First-principles data

Ba$_{4}$PbO$_{5}$ [I4, tetragonal] / r²SCANh / computed band gap: 3.30 eV
TlBI$_{4}$ [I-42m, tetragonal] / DFT (r2SCAN) / computed band gap: 2.78 eV
Cs$_{2}$NaAcI$_{6}$ [R-3, rhombohedral] / hybrid DFT (HSE06) / computed band gap: 4.76 eV
CrMoOF$_{4}$ [P-1, triclinic] / r²SCAN+U / computed band gap: 2.12 eV
Y4Pd3 [C2/m] / DFT (r2SCAN) / computed band gap: 0.00 eV
scheelite LaNbO$_{4}$ / hybrid DFT (HSE06) / computed band gap: 5.87 eV [lab value: LaNbO4 (monoclinic fergusonite, C2/c): band gap = 4.35 eV (powder, UV-vis diffuse reflectance)]
MnPd$_{2}$F$_{6}$ [R3, rhombohedral] / hybrid DFT (HSE06) / computed band gap: 3.21 eV
CrV$_{2}$O$_{5}$ [Cc, monoclinic] / r²SCAN+U / computed band gap: 0.58 eV
GeAs [C2/m] / DFT (r2SCAN) / computed band gap: 0.97 eV [lab value: band gap = 0.8 eV (monoclinic layered, single crystal, 77 K, scanning tunnelling spectroscopy)]
OsSb2Te [P-1] / hybrid DFT (HSE06) / computed band gap: 0.76 eV
Ca3Ta2O8 [P1] / DFT (r2SCAN) / computed band gap: 4.11 eV
Sn$_{4}$As$_{3}$ [R-3m, rhombohedral] / DFT (PBE) / computed band gap: 0.00 eV [lab value: band gap = 0 eV (laitakarite type, a metal, no gap)]
Lu$_{2}$O$_{3}$ [Pnma, orthorhombic] / hybrid DFT (HSE06) / computed band gap: 4.37 eV [lab value: Lu2O3 (cubic, Ia-3): band gap = 5.8 eV]
MgHAsO4 [P21/c] / hybrid DFT (HSE06) / computed band gap: 4.32 eV
CaHfO$_{3}$ [Cmcm, orthorhombic] / DFT (r2SCAN) / computed band gap: 3.63 eV
CuZn$_{2}$InS$_{4}$ [P-4m2, tetragonal] / hybrid DFT (HSE06) / computed band gap: 0.69 eV
NaLiCO$_{3}$ [P-62m, hexagonal] / hybrid DFT (HSE06) / computed band gap: 6.31 eV
Ba$_{2}$BiPaO$_{6}$ [Fm-3m, cubic] / hybrid DFT (HSE06) / computed band gap: 3.61 eV
Rb$_{2}$BaNi$_{2}$O$_{5}$ [Cmcm, orthorhombic] / r²SCAN+U / computed band gap: 1.51 eV
Li$_{2}$NiHfO$_{4}$ [I-4m2, tetragonal] / DFT (r2SCAN) / computed band gap: 2.83 eV
Cs$_{2}$HgCl$_{4}$ [I4/mmm, tetragonal] / hybrid DFT (HSE06) / computed band gap: 2.91 eV
TlAuCl$_{2}$ [Pnma, orthorhombic] / hybrid DFT (HSE06) / computed band gap: 3.47 eV
Li$_{3}$AlSiO$_{5}$ [P2$_{1}$, monoclinic] / r²SCAN+D4 / computed band gap: 5.77 eV
LiBaVO$_{4}$ [P6$_{3}$, hexagonal] / hybrid DFT (HSE06) / computed band gap: 5.54 eV
LiMgVO4 [I-4] / hybrid DFT (HSE06) / computed band gap: 5.41 eV [lab value: LiMgVO4 (Cmcm): band gap = 3.43 eV (powder, UV-Vis diffuse reflectance)]
BiCdS$_{2}$Cl [Pnma, orthorhombic] / DFT (r2SCAN) / computed band gap: 2.34 eV
cubic RbSnI$_{3}$ / HSEsol / computed band gap: 0.45 eV
Cs$_{2}$SnI$_{2}$Cl$_{2}$ [I4/mmm, tetragonal] / hybrid DFT (HSE06) / computed band gap: 2.18 eV [lab value: optical gap = 2.62 eV]
UCoBN [P4/nmm, tetragonal] / DFT (r2SCAN) / computed band gap: 0.00 eV
NaAlGeO4 [Pnma] / DFT (r2SCAN) / computed band gap: 3.82 eV
rock-salt CdTe [Fm-3m] / hybrid DFT (HSE06) / computed band gap: 0.00 eV [lab value: CdTe (F-43m): band gap = 1.44 eV]
NaLiZn$_{2}$N$_{2}$ [R-3m, rhombohedral] / DFT (r2SCAN) / computed band gap: 0.00 eV